Relaxed structures from a DFT study of interstitial Mo in PbS (Fm-3m)

They can include metastable forms and reference structures, such as a clean host or a free molecule. Learned potentials proposed many of the starting structures, and made any amorphous part.

A periodic cell (MoPb27S27, atomic moments summing to 3.1 μB), relaxed in r2SCAN+rVV10:
55
Lattice="8.9129 0 -8.9129 0 8.9129 -8.9129 8.9129 8.9129 0" pbc="T T T"
S 15.016 14.55 -14.952
S 8.933 8.975 -14.78
S 11.947 12.005 -14.849
Pb 14.216 17.172 -14.28
S 8.916 5.963 -11.883
Pb 11.86 5.963 -11.924
Pb 8.896 8.942 -11.894
S 11.918 8.918 -11.906
S 8.945 11.922 -11.875
Pb 11.854 11.888 -11.924
S 14.877 11.972 -11.926
Pb 14.81 14.815 -11.886
S 11.87 14.825 -11.835
S 6.052 9.076 -11.687
Pb 14.781 11.973 -9.056
Pb 11.852 3.009 -8.981
Pb 8.909 5.937 -8.982
S 5.976 5.959 -8.953
S 2.995 8.936 -8.978
S 14.772 8.887 -8.968
Pb 11.853 14.857 -8.962
S 8.948 2.972 -8.904
S 11.912 5.961 -8.878
Pb 5.935 8.915 -8.895
S 8.907 8.91 -8.918
Pb 11.852 8.94 -8.937
S 5.965 11.898 -8.931
Pb 8.878 11.88 -8.948
S 11.907 11.92 -8.93
S 8.953 14.855 -8.939
Mo 6.944 0.889 -7
Pb 5.893 5.902 -5.973
Pb 11.801 5.936 -5.973
Pb 2.954 8.921 -5.987
Pb 8.832 8.943 -5.994
S 11.62 9.13 -6.038
Pb 5.926 11.799 -5.998
Pb 11.854 11.916 -5.995
Pb 8.891 14.859 -6.006
S 5.979 2.882 -5.928
Pb 9.005 3.096 -5.936
S 3.024 6.032 -5.919
S 8.969 6.029 -5.945
S 5.845 8.765 -5.877
S 8.959 11.967 -5.931
Pb 0.007 3.017 -3.015
S 2.99 2.974 -2.97
Pb 5.928 2.978 -3.001
Pb 8.883 5.948 -3.009
S 5.956 5.998 -2.986
Pb 5.927 8.9 -2.997
S 8.974 8.938 -3.004
Pb 11.82 8.899 -2.973
Pb 9.011 8.875 -0.137
Pb 5.928 5.92 -0.021

A periodic cell (MoPb27S27, atomic moments summing to 3.2 μB), relaxed in r2SCAN+rVV10 with forces of up to 0.16 eV/Å left:
55
Lattice="8.9129 0 -8.9129 0 8.9129 -8.9129 8.9129 8.9129 0" pbc="T T T"
S 11.881 11.889 -14.914
Pb 14.829 17.78 -14.868
S 8.946 8.892 -14.834
Pb 8.901 11.843 -14.838
S 14.822 14.817 -14.815
Mo 13.075 13.608 -13.543
S 14.756 12.055 -12.004
Pb 8.909 8.894 -11.892
S 11.897 8.895 -11.857
Pb 14.859 8.938 -11.885
S 5.97 9.026 -11.872
S 8.865 11.843 -11.868
S 11.929 14.918 -11.853
Pb 8.911 2.967 -11.841
S 9.008 5.931 -11.786
Pb 8.881 14.849 -11.831
Pb 6.149 6.113 -11.681
Pb 11.71 11.706 -11.669
S 12.104 5.896 -9.127
S 5.965 11.834 -8.977
Pb 5.991 2.955 -8.911
S 8.933 2.986 -8.888
Pb 2.977 5.925 -8.884
Pb 8.963 5.96 -8.86
S 2.995 8.894 -8.896
Pb 5.937 8.897 -8.917
S 8.937 8.942 -8.889
Pb 11.9 8.882 -8.934
S 14.885 8.91 -8.907
S 11.898 11.818 -8.863
Pb 3.006 11.852 -8.931
Pb 8.936 11.874 -8.885
Pb 6 14.847 -8.942
Pb 8.922 17.814 -8.913
S 6.045 5.919 -8.832
S 9.011 14.864 -8.829
Pb 11.404 6.184 -6.393
Pb 6.133 11.726 -6.087
S 5.954 2.891 -5.99
S 2.914 5.947 -5.965
Pb 2.957 8.898 -5.962
Pb 2.999 2.964 -5.92
Pb 5.86 5.888 -5.926
S 5.983 8.858 -5.942
Pb 8.882 8.877 -5.933
S 11.922 8.958 -5.926
S 8.972 11.806 -5.929
Pb 8.916 14.837 -5.939
S 8.666 5.883 -5.739
S 2.943 2.949 -2.99
Pb 5.936 3.006 -2.981
Pb 2.993 5.906 -3.039
Pb 11.881 8.909 -3.003
S 5.987 6.047 -2.937
S 8.93 8.917 -2.946

A periodic cell (MoPb64S64, charge +4, atomic moments summing to 1.6 μB), relaxed in r2SCAN+rVV10:
129
Lattice="-11.8838 0 11.8838 0 11.8838 11.8838 -11.8838 11.8838 0" pbc="T T T"
Pb -8.908 8.924 0.041
Pb -5.946 5.955 0.066
S -5.94 5.95 2.946
S -8.918 8.927 2.907
Pb -2.975 0.008 2.968
Pb -5.931 2.971 2.961
S -2.978 2.98 2.972
Pb -8.924 5.949 3.004
Pb -5.942 8.934 3.006
S -11.89 11.893 2.964
Pb -5.953 0.081 5.946
Pb -8.928 3.023 5.927
S -5.946 2.952 5.941
Pb -2.967 2.971 5.924
Pb -11.849 5.949 5.931
Pb -5.935 5.948 5.929
S -2.954 5.951 5.935
Pb -0.072 5.954 5.939
Pb -14.813 8.924 5.946
S -11.945 8.927 5.938
Pb -8.938 8.941 5.917
Pb -3.013 8.934 5.935
S -14.876 11.882 5.948
Pb -11.906 11.903 5.915
S -8.923 11.93 5.932
Pb -5.939 11.857 5.932
Pb -8.924 14.805 5.93
S -11.878 14.882 5.941
S -8.902 5.994 5.953
S -5.998 8.906 5.998
Pb -8.909 0.08 8.901
S -8.912 2.95 8.908
Pb -11.894 2.971 8.924
Pb -5.935 3.02 8.919
Pb -8.925 5.949 8.92
Pb -14.79 5.955 8.909
S -11.91 5.951 8.914
S -5.958 5.998 8.899
Pb -3.009 5.952 8.918
S -14.763 8.942 8.928
Pb -11.849 8.934 8.913
S -8.855 8.904 8.856
Pb -5.924 8.939 8.932
S -2.908 8.929 8.914
Pb -0.045 8.924 8.904
S -11.873 11.885 8.899
Pb -8.923 11.858 8.915
S -5.936 11.936 8.919
S -17.81 11.978 8.929
Pb -14.791 11.959 8.911
Pb -11.946 14.798 8.906
S -8.928 14.818 8.924
Pb -5.936 14.808 8.917
S -14.859 14.882 8.907
S -11.935 17.814 8.939
Pb -17.534 9.227 9.206
Pb -9.215 17.546 9.211
Pb -5.936 5.952 11.845
Pb -8.92 8.934 11.842
Pb -11.886 0.009 11.879
Pb -14.853 2.979 11.885
S -11.882 2.98 11.877
Pb -8.93 2.971 11.887
Pb -11.893 5.931 11.887
S -14.875 5.958 11.863
S -8.919 5.951 11.901
Pb -14.793 8.925 11.944
S -11.873 8.914 11.871
S -5.941 8.93 11.943
Pb -2.957 8.942 11.897
S -20.791 11.881 11.863
S -14.852 11.897 11.887
Pb -11.894 11.899 11.885
S -8.906 11.884 11.867
Pb -5.921 11.904 11.899
S -2.97 11.894 11.884
Pb -17.828 11.959 11.947
Pb -8.914 14.797 11.94
S -17.831 14.883 11.877
Pb -14.848 14.854 11.89
S -11.885 14.862 11.88
S -5.947 14.884 11.873
S -14.873 17.84 11.865
Pb -11.952 17.834 11.943
S -8.946 17.814 11.931
S -11.867 20.799 11.866
S -17.81 8.944 11.975
Pb -11.891 2.978 14.847
Pb -14.851 5.931 14.845
Pb -8.916 5.954 14.783
Pb -11.951 8.925 14.787
S -8.932 8.944 14.764
Pb -5.951 8.924 14.809
Pb -20.824 11.903 14.832
Pb -14.854 11.899 14.844
S -11.893 11.897 14.845
Pb -8.919 11.958 14.783
Pb -17.833 14.798 14.791
Pb -11.899 14.853 14.839
S -17.798 17.812 14.807
Pb -14.794 17.835 14.785
Pb -11.905 20.828 14.834
S -11.869 5.957 14.869
S -14.868 8.914 14.865
S -17.839 11.884 14.866
S -5.954 11.881 14.872
S -20.797 14.883 14.86
S -14.859 14.862 14.853
S -8.913 14.882 14.854
S -11.87 17.84 14.867
S -14.874 20.8 14.871
Pb -9.212 9.229 17.529
Pb -17.526 17.543 17.523
S -11.975 8.944 17.807
S -14.871 11.884 17.833
Pb -11.956 11.959 17.819
S -8.935 11.976 17.804
S -17.813 14.82 17.807
Pb -14.797 14.796 17.824
S -11.884 14.881 17.825
S -14.81 17.814 17.791
S -20.713 17.951 17.91
S -17.993 20.688 17.994
Mo -19.316 19.219 19.293
S -20.62 20.682 20.624
S -17.923 17.967 20.701
Pb -14.839 11.904 20.817
S -11.868 11.883 20.785
S -14.863 14.882 20.791

A periodic cell (MoPb64S64, charge +4, atomic moments summing to 1.7 μB), relaxed in r2SCAN+rVV10:
129
Lattice="-11.8838 0 11.8838 0 11.8838 11.8838 -11.8838 11.8838 0" pbc="T T T"
Pb -8.913 8.927 0.048
Pb -5.943 5.956 0.065
S -5.94 5.95 2.946
S -8.919 8.928 2.914
Pb -2.974 0.012 2.968
Pb -5.926 2.969 2.956
S -2.975 2.983 2.969
Pb -8.925 5.947 3.005
Pb -5.94 8.932 2.999
S -11.889 11.895 2.966
Pb -5.952 0.075 5.946
S -5.946 2.947 5.94
Pb -8.924 3.021 5.93
Pb -2.963 2.968 5.919
Pb -11.848 5.947 5.929
Pb -5.936 5.947 5.929
S -2.953 5.951 5.934
Pb -0.072 5.955 5.937
Pb -14.807 8.927 5.941
S -11.939 8.927 5.936
Pb -8.926 8.94 5.93
Pb -3.005 8.933 5.934
S -14.876 11.881 5.947
Pb -11.904 11.906 5.916
S -8.921 11.932 5.934
Pb -5.941 11.858 5.934
Pb -8.92 14.808 5.934
S -11.873 14.883 5.942
S -8.899 5.989 5.957
S -5.983 8.904 5.981
Pb -8.909 0.074 8.902
S -8.914 2.945 8.908
Pb -11.899 2.969 8.929
Pb -5.937 3.021 8.917
Pb -8.925 5.949 8.919
Pb -3.01 5.948 8.919
Pb -14.79 5.955 8.912
S -11.91 5.951 8.914
S -5.963 5.994 8.892
S -14.774 8.941 8.925
Pb -11.857 8.932 8.914
S -8.873 8.903 8.872
Pb -5.935 8.94 8.921
S -2.916 8.928 8.915
Pb -0.052 8.927 8.908
S -11.869 11.884 8.903
Pb -8.92 11.86 8.914
S -5.939 11.938 8.916
S -17.807 11.986 8.932
Pb -14.79 11.958 8.911
Pb -11.95 14.799 8.91
S -8.931 14.812 8.926
Pb -5.941 14.81 8.914
S -14.866 14.879 8.905
S -11.94 17.818 8.931
Pb -17.537 9.23 9.203
Pb -9.218 17.542 9.214
Pb -5.935 5.948 11.843
Pb -11.887 0.012 11.881
Pb -14.855 2.98 11.883
S -11.886 2.983 11.88
Pb -8.936 2.969 11.891
Pb -11.898 5.933 11.891
S -14.876 5.958 11.862
S -8.921 5.95 11.902
Pb -14.794 8.924 11.944
S -11.875 8.917 11.871
Pb -8.92 8.933 11.851
S -5.94 8.928 11.937
Pb -2.958 8.947 11.896
S -20.791 11.881 11.863
S -14.855 11.895 11.883
Pb -11.899 11.904 11.892
S -8.909 11.883 11.864
Pb -5.922 11.907 11.897
S -2.971 11.896 11.883
Pb -17.826 11.958 11.948
Pb -8.916 14.798 11.944
S -17.833 14.88 11.871
Pb -14.845 14.851 11.892
S -11.887 14.864 11.882
S -5.948 14.883 11.868
S -14.873 17.842 11.865
Pb -11.952 17.834 11.945
S -8.937 17.817 11.935
S -11.873 20.802 11.869
S -17.814 8.942 11.965
Pb -11.89 2.978 14.848
Pb -14.847 5.933 14.84
Pb -8.918 5.955 14.784
Pb -11.95 8.925 14.788
S -8.929 8.942 14.774
Pb -5.946 8.928 14.802
Pb -20.823 11.906 14.834
Pb -14.846 11.904 14.838
S -11.889 11.895 14.849
Pb -8.919 11.958 14.782
Pb -17.828 14.798 14.788
Pb -11.9 14.85 14.838
S -17.806 17.817 14.799
Pb -14.793 17.835 14.785
Pb -11.903 20.829 14.835
S -11.867 5.957 14.871
S -14.867 8.918 14.863
S -17.835 11.883 14.87
S -5.953 11.881 14.871
S -20.796 14.883 14.864
S -14.856 14.864 14.85
S -8.911 14.88 14.861
S -11.871 17.841 14.867
S -14.869 20.802 14.865
Pb -9.208 9.231 17.532
Pb -17.523 17.539 17.519
S -11.965 8.942 17.809
S -14.875 11.883 17.829
Pb -11.956 11.958 17.819
S -8.938 11.98 17.801
S -17.81 14.812 17.806
Pb -14.793 14.797 17.822
S -11.876 14.88 17.827
S -14.804 17.816 17.8
S -20.705 17.952 17.917
S -17.982 20.673 17.981
Mo -19.316 19.237 19.298
S -20.636 20.67 20.637
S -17.928 17.963 20.694
Pb -14.84 11.907 20.816
S -11.868 11.882 20.785
S -14.869 14.883 20.79

A periodic cell (MoPb64S64, charge +2, atomic moments summing to 3.2 μB), relaxed in r2SCAN+rVV10:
129
Lattice="-11.8838 0 11.8838 0 11.8838 11.8838 -11.8838 11.8838 0" pbc="T T T"
S -5.94 5.937 2.939
S -8.917 8.917 2.949
S -2.978 2.967 2.97
Pb -0.008 2.965 2.968
Pb -8.914 5.945 3.021
Pb -2.974 5.927 2.969
Pb -5.958 8.901 2.997
S -11.89 11.881 2.972
Pb -8.932 11.883 2.967
S -5.953 2.918 5.945
Pb -8.915 2.997 5.946
Pb -2.969 2.96 5.925
Pb -11.864 5.942 5.942
Pb -5.935 5.944 5.928
S -2.942 5.938 5.934
S -8.877 5.973 5.896
Pb -14.846 8.904 5.949
S -11.957 8.908 5.946
Pb -8.914 8.927 5.927
S -14.861 11.876 5.947
Pb -11.904 11.889 5.925
S -8.913 11.905 5.941
S -11.885 14.86 5.941
Pb -5.963 0.004 5.958
S -5.991 8.883 5.984
Pb -3.004 8.899 5.953
Pb -5.961 11.857 5.953
Pb -8.911 0.038 8.91
Pb -11.892 2.972 8.926
S -8.916 3.019 8.91
Pb -5.953 2.995 8.909
Pb -14.835 5.94 8.909
S -11.851 5.946 8.91
Pb -8.922 5.938 8.914
Pb -3.025 5.946 8.907
S -5.906 5.972 8.876
S -14.77 8.925 8.915
Pb -11.865 8.907 8.91
Pb -5.934 8.927 8.908
S -2.948 8.918 8.914
S -8.883 8.961 8.88
Pb -8.912 11.832 8.909
Pb -14.821 11.918 8.909
S -11.876 11.874 8.91
S -5.944 11.909 8.91
Pb -2.974 11.883 8.927
S -17.816 11.967 8.915
Pb -11.958 14.785 8.915
S -14.87 14.867 8.911
S -8.945 14.891 8.939
S -11.866 17.797 8.94
Pb -17.605 9.136 9.145
Pb -9.195 17.55 9.187
S -8.916 5.946 11.838
S -11.888 2.973 11.882
Pb -8.931 2.969 11.885
Pb -17.811 5.938 11.874
S -14.872 5.942 11.869
Pb -11.89 5.927 11.881
Pb -5.948 5.942 11.858
Pb -20.8 8.93 11.885
Pb -14.819 8.91 11.934
S -11.89 8.907 11.886
Pb -8.916 8.909 11.859
S -5.95 8.911 11.948
Pb -2.97 8.926 11.894
S -20.801 11.876 11.878
Pb -17.834 11.921 11.931
S -14.862 11.882 11.884
Pb -11.902 11.886 11.898
S -8.916 11.876 11.873
Pb -5.933 11.89 11.896
S -2.978 11.881 11.885
Pb -0.008 11.884 11.888
Pb -14.858 14.84 11.897
S -17.836 14.855 11.882
S -11.893 14.852 11.886
S -5.948 14.863 11.879
Pb -2.976 14.851 11.884
S -14.87 17.827 11.864
Pb -11.954 17.821 11.948
S -8.944 17.799 11.852
S -11.886 20.797 11.88
S -17.829 8.917 11.975
Pb -8.922 14.784 11.951
Pb -8.911 5.94 14.822
Pb -11.94 8.91 14.813
S -8.918 8.922 14.766
Pb -5.957 8.903 14.844
Pb -14.856 11.884 14.849
Pb -8.917 11.919 14.814
Pb -17.831 14.81 14.813
Pb -5.932 14.844 14.847
S -17.809 17.819 14.769
Pb -14.823 17.826 14.818
Pb -11.901 20.81 14.847
S -11.873 5.94 14.868
S -14.861 8.905 14.857
S -17.835 11.879 14.856
S -11.89 11.882 14.856
S -5.952 11.877 14.859
S -14.861 14.85 14.855
Pb -11.902 14.839 14.85
S -20.801 14.861 14.865
S -8.915 14.865 14.864
S -11.869 17.826 14.864
S -14.861 20.788 14.857
Pb -14.866 23.755 14.862
Pb -9.164 9.147 17.593
Pb -17.606 17.599 17.606
Pb -11.889 5.939 17.807
S -11.987 8.912 17.827
S -14.859 11.878 17.83
Pb -11.94 11.922 17.826
S -8.914 11.972 17.816
S -17.828 14.777 17.822
Pb -14.818 14.809 17.824
Pb -20.799 14.86 17.807
S -11.89 14.853 17.83
S -14.768 17.82 17.807
S -20.735 17.86 17.762
S -17.993 20.657 17.979
Mo -19.461 19.244 19.411
S -17.788 17.879 20.731
Pb -11.891 8.926 20.796
S -11.881 11.873 20.796
Pb -17.813 14.867 20.798
S -14.871 14.862 20.794
S -20.755 20.873 20.768

A periodic cell (MoPb64S64, atomic moments summing to 3.1 μB), relaxed in r2SCAN+rVV10:
129
Lattice="-11.8838 0 11.8838 0 11.8838 11.8838 -11.8838 11.8838 0" pbc="T T T"
Pb -8.896 8.929 0.091
Pb -2.972 0.025 2.963
Pb -5.921 2.972 2.966
S -2.959 2.988 2.98
Pb -8.899 5.955 2.996
S -5.932 5.959 2.978
Pb -11.871 8.928 2.998
Pb -5.944 8.916 2.983
S -11.871 11.897 2.98
Pb -8.913 11.883 2.984
S -8.918 8.913 3.068
Pb -8.901 2.98 5.946
S -8.864 5.88 5.911
Pb -5.955 5.953 5.941
Pb -3.05 8.931 5.938
S -11.934 8.96 5.916
S -14.812 11.907 5.946
Pb -11.869 11.869 5.942
Pb -8.892 14.764 5.934
S -5.926 3.008 5.95
Pb -11.885 5.942 5.954
S -2.918 5.951 5.951
Pb -14.835 8.923 5.951
Pb -8.923 8.9 5.963
S -6.028 8.917 5.961
S -8.902 11.794 5.952
Pb -5.942 11.885 5.955
Pb -17.711 12.002 6.01
Pb -14.833 14.877 5.95
S -11.876 14.908 5.951
Pb -11.933 17.774 5.966
Pb -11.876 2.975 8.92
S -8.903 3.029 8.924
Pb -5.944 2.996 8.933
S -11.895 5.935 8.938
Pb -8.912 5.939 8.927
Pb -14.853 5.953 8.916
S -5.951 5.954 8.92
Pb -17.825 8.938 8.948
S -14.805 8.925 8.927
Pb -11.887 8.914 8.927
Pb -5.957 8.928 8.913
S -2.926 8.924 8.928
Pb -20.773 11.886 8.935
S -17.806 11.909 8.932
Pb -14.832 11.885 8.934
S -11.874 11.877 8.921
Pb -8.899 11.867 8.911
S -5.932 11.897 8.921
Pb -11.896 14.849 8.939
S -14.848 14.864 8.923
S -8.905 14.908 8.923
Pb -14.857 17.817 8.934
S -8.873 8.954 8.973
S -11.923 17.789 8.966
Pb -8.922 17.774 8.975
Pb -11.933 20.787 8.973
S -8.905 5.951 11.843
S -11.883 8.926 11.849
S -8.906 17.829 11.849
Pb -11.87 0.016 11.884
Pb -14.842 2.985 11.885
S -11.878 2.984 11.89
Pb -8.913 2.977 11.89
Pb -5.944 5.938 11.872
Pb -17.813 5.959 11.886
S -14.845 5.951 11.89
Pb -11.874 5.951 11.896
S -17.809 8.924 11.935
Pb -14.854 8.919 11.895
Pb -8.908 8.922 11.874
S -5.938 8.928 11.867
Pb -2.953 8.924 11.878
S -20.789 11.909 11.917
Pb -17.826 11.886 11.906
S -14.845 11.897 11.894
Pb -11.891 11.885 11.876
S -8.9 11.899 11.859
Pb -5.921 11.907 11.897
S -2.957 11.897 11.889
S -17.818 14.867 11.895
Pb -14.849 14.86 11.893
S -11.876 14.862 11.894
Pb -8.907 14.874 11.876
S -5.933 14.871 11.89
S -14.85 17.836 11.894
Pb -11.892 17.816 11.9
S -11.887 20.808 11.854
Pb -17.698 20.736 14.741
Pb -8.97 12.004 14.752
S -20.792 14.828 14.85
Pb -14.844 5.96 14.856
S -11.875 5.951 14.893
S -14.892 8.924 14.853
Pb -11.907 8.938 14.869
S -8.981 8.87 14.864
S -17.812 11.906 14.865
Pb -14.864 11.888 14.868
S -11.883 11.91 14.853
S -5.926 11.902 14.862
Pb -17.826 14.849 14.87
Pb -23.752 14.868 14.855
S -14.848 14.866 14.864
Pb -11.889 14.88 14.87
S -8.903 14.894 14.859
Pb -20.774 17.81 14.863
S -17.802 17.836 14.851
Pb -14.829 17.822 14.871
S -11.872 17.839 14.88
S -14.822 20.812 14.864
Mo -7.892 9.883 16.798
S -12.138 9.057 17.71
S -20.652 17.556 17.701
S -14.866 11.914 17.836
Pb -11.89 11.886 17.816
S -17.803 14.834 17.839
Pb -14.848 14.862 17.839
S -11.876 14.912 17.833
Pb -17.819 17.814 17.817
S -14.798 17.837 17.835
S -8.93 11.84 17.87
S -17.838 20.767 17.906
Pb -21.395 20.185 18.43
Pb -14.842 11.901 20.796
S -11.876 11.865 20.805
Pb -17.812 14.866 20.795
S -14.843 14.869 20.808
S -17.847 17.834 20.804
S -20.664 20.937 21.056

A periodic cell (MoPb64S64, charge +1, atomic moments summing to 3.9 μB), relaxed in r2SCAN+rVV10:
129
Lattice="-11.8838 0 11.8838 0 11.8838 11.8838 -11.8838 11.8838 0" pbc="T T T"
S -8.919 8.92 2.949
Pb -5.941 2.981 2.962
S -2.979 2.978 2.961
Pb -2.984 5.94 2.963
Pb -8.912 5.962 2.989
S -5.95 5.951 2.95
Pb -5.964 8.909 2.989
S -11.891 11.89 2.962
Pb -8.912 3.008 5.942
S -5.956 2.969 5.934
Pb -2.982 2.981 5.921
Pb -5.95 5.947 5.927
Pb -11.864 5.962 5.94
S -2.976 5.952 5.928
S -11.905 8.919 5.934
Pb -8.926 8.923 5.927
Pb -3.01 8.91 5.941
S -14.86 11.895 5.929
Pb -11.898 11.892 5.921
S -8.917 11.899 5.935
Pb -5.966 11.857 5.944
S -11.898 14.86 5.929
S -8.901 5.971 5.952
S -5.974 8.899 5.951
Pb -11.892 2.981 8.912
S -8.919 2.969 8.898
Pb -5.963 3.005 8.891
Pb -8.926 5.947 8.903
S -11.903 5.951 8.903
S -5.975 5.97 8.878
Pb -3.008 5.96 8.892
S -14.795 8.929 8.91
Pb -11.864 8.909 8.889
S -8.902 8.898 8.879
Pb -5.95 8.924 8.904
S -2.971 8.921 8.902
Pb -14.822 11.932 8.898
S -11.893 11.892 8.903
Pb -8.909 11.857 8.888
S -5.954 11.901 8.899
Pb -2.98 11.89 8.912
S -17.828 11.963 8.909
Pb -11.939 14.821 8.897
S -8.927 14.785 8.905
S -14.864 14.864 8.901
S -11.968 17.827 8.91
Pb -17.617 9.142 9.121
Pb -9.157 17.6 9.132
Pb -5.961 5.96 11.845
Pb -8.913 8.911 11.843
S -11.892 2.978 11.874
Pb -8.932 2.981 11.871
S -14.868 5.949 11.869
Pb -11.891 5.94 11.869
S -8.925 5.951 11.877
S -17.827 8.929 11.943
Pb -14.823 8.916 11.914
S -11.895 8.919 11.873
S -5.952 8.921 11.883
Pb -2.982 8.928 11.871
S -20.808 11.895 11.876
Pb -17.839 11.931 11.915
S -14.863 11.893 11.874
Pb -11.896 11.894 11.881
S -8.921 11.895 11.874
Pb -5.941 11.89 11.873
S -2.98 11.89 11.874
Pb -8.918 14.82 11.916
S -17.836 14.864 11.872
Pb -14.862 14.861 11.875
S -11.892 14.861 11.874
S -5.951 14.863 11.875
S -14.869 17.835 11.868
Pb -11.935 17.839 11.911
S -8.931 17.828 11.947
S -11.896 20.806 11.876
Pb -11.893 2.98 14.845
S -11.89 5.948 14.847
Pb -8.925 5.951 14.842
S -14.864 8.919 14.842
Pb -11.934 8.92 14.803
S -8.924 8.926 14.772
Pb -5.952 8.92 14.849
Pb -20.815 11.892 14.839
S -17.833 11.892 14.845
Pb -14.856 11.894 14.84
S -11.893 11.895 14.844
Pb -8.922 11.932 14.801
S -5.948 11.892 14.843
Pb -2.98 11.891 14.845
Pb -17.839 14.821 14.798
S -20.807 14.861 14.839
S -14.862 14.86 14.845
Pb -11.896 14.856 14.84
S -8.92 14.862 14.841
S -17.826 17.826 14.771
Pb -14.826 17.838 14.801
S -11.889 17.834 14.847
S -14.861 20.806 14.841
Pb -11.896 20.814 14.841
Pb -9.149 9.151 17.588
Pb -17.605 17.601 17.581
Pb -11.895 5.95 17.812
S -11.966 8.926 17.813
S -14.862 11.894 17.816
Pb -11.936 11.932 17.815
Pb -5.952 11.887 17.817
S -8.922 11.967 17.814
S -17.831 14.786 17.809
Pb -14.82 14.82 17.819
Pb -20.811 14.864 17.81
S -11.896 14.862 17.817
S -20.804 17.839 17.816
S -14.791 17.828 17.805
S -17.853 20.794 17.829
Pb -14.871 20.808 17.813
Mo -19.333 19.296 19.293
Pb -11.889 8.92 20.785
S -11.894 11.893 20.788
Pb -8.919 11.888 20.785
Pb -17.831 14.862 20.791
S -14.861 14.863 20.786
S -17.845 17.845 20.776
Pb -14.865 17.831 20.79
S -20.791 20.795 20.769
Pb -11.892 11.891 23.757
Pb -14.866 14.864 23.754
Pb -17.83 17.83 23.756
Pb -20.808 20.808 23.751

A periodic cell (MoPb64S64, charge +3, atomic moments summing to 2.4 μB), relaxed in r2SCAN+rVV10:
129
Lattice="-11.8838 0 11.8838 0 11.8838 11.8838 -11.8838 11.8838 0" pbc="T T T"
Pb -5.956 5.951 0.044
Pb -8.903 8.899 0.04
S -5.943 5.944 2.934
S -8.908 8.91 2.923
S -2.974 2.973 2.965
Pb -0.007 2.964 2.96
Pb -8.922 5.939 2.999
Pb -2.969 5.923 2.955
Pb -5.94 8.918 2.998
S -11.884 11.879 2.964
Pb -8.935 11.887 2.95
Pb -5.932 0.045 5.948
Pb -8.923 3.009 5.937
S -5.939 3.011 5.939
Pb -2.969 2.967 5.922
Pb -11.841 5.937 5.937
Pb -5.931 5.929 5.942
S -3.009 5.941 5.935
Pb -14.809 8.929 5.942
S -11.847 8.914 5.936
Pb -8.93 8.925 5.939
Pb -3.011 8.919 5.935
Pb -5.939 11.837 5.939
S -14.875 11.869 5.939
Pb -11.889 11.886 5.919
S -8.917 11.852 5.939
Pb -8.93 14.812 5.949
S -11.866 14.869 5.939
S -8.947 5.911 6.014
Pb -0.047 5.927 5.952
S -5.908 8.948 6.002
S -8.907 2.901 8.904
Pb -5.944 2.993 8.903
Pb -14.848 5.947 8.918
S -11.957 5.939 8.911
Pb -8.926 5.929 8.93
Pb -2.994 5.943 8.909
S -6.001 5.986 8.904
S -14.757 8.914 8.924
Pb -11.857 8.909 8.902
S -8.854 8.862 8.897
Pb -5.93 8.924 8.931
S -2.896 8.912 8.911
Pb -20.786 11.883 8.905
Pb -14.808 11.93 8.906
S -11.882 11.879 8.9
Pb -8.91 11.86 8.9
S -5.945 11.946 8.906
S -17.824 11.971 8.921
Pb -11.931 14.81 8.906
S -8.912 14.762 8.919
S -14.855 14.855 8.901
Pb -5.953 14.85 8.911
S -11.984 17.82 8.924
Pb -11.891 20.787 8.914
Pb -17.601 9.142 9.173
Pb -9.136 17.601 9.167
Pb -5.941 5.944 11.833
Pb -8.911 8.91 11.836
S -11.885 2.966 11.878
Pb -8.936 2.957 11.884
S -14.876 5.947 11.866
Pb -11.898 5.919 11.885
Pb -14.806 8.912 11.923
S -11.866 8.906 11.867
S -5.929 8.92 11.934
Pb -2.959 8.93 11.881
S -20.791 11.867 11.868
Pb -17.827 11.928 11.923
S -14.857 11.882 11.877
Pb -11.899 11.894 11.879
S -8.912 11.87 11.869
Pb -5.924 11.893 11.883
S -2.972 11.883 11.878
Pb -14.845 14.843 11.877
Pb -8.916 14.809 11.924
S -17.83 14.866 11.869
S -11.882 14.851 11.877
S -5.948 14.87 11.867
S -14.872 17.828 11.869
Pb -11.929 17.825 11.921
S -11.865 20.787 11.87
S -8.923 5.933 11.95
S -17.81 8.922 12.005
S -8.927 17.813 12.016
Pb -8.931 5.926 14.825
Pb -11.948 8.915 14.77
S -8.932 8.933 14.811
Pb -5.928 8.924 14.825
Pb -14.845 11.895 14.829
S -11.887 11.883 14.846
Pb -8.92 11.946 14.772
Pb -2.968 11.886 14.844
Pb -17.825 14.79 14.773
Pb -11.896 14.842 14.831
S -14.854 14.853 14.846
Pb -5.927 14.85 14.837
S -17.803 17.801 14.813
Pb -14.796 17.824 14.777
Pb -11.889 20.813 14.838
S -11.867 5.942 14.868
S -14.858 8.907 14.867
S -17.832 11.878 14.863
S -5.945 11.869 14.862
S -20.795 14.867 14.859
S -8.908 14.858 14.862
S -11.879 17.828 14.868
S -14.865 20.795 14.863
Pb -9.184 9.181 17.53
Pb -17.552 17.548 17.518
S -11.865 8.94 17.795
S -14.874 11.869 17.823
Pb -11.948 11.947 17.815
S -8.946 11.865 17.799
Pb -14.792 14.789 17.817
S -17.795 14.875 17.798
S -11.868 14.868 17.824
S -14.877 17.795 17.797
S -20.846 17.781 17.991
S -17.764 20.853 17.959
Mo -19.29 19.32 19.043
S -18.006 17.991 20.661
S -20.616 20.622 20.655
Pb -14.84 11.895 20.811
S -11.877 11.874 20.783
Pb -11.899 14.84 20.811
S -14.86 14.861 20.785
Pb -11.882 11.878 23.756
Pb -14.86 14.855 23.757
